chalcopyrite copper aluminum disulfide by AM05 -> cell volume per atom 18.2 Å³ per atom; vs experimental value: volume 18.38 Å³/atom (diffraction)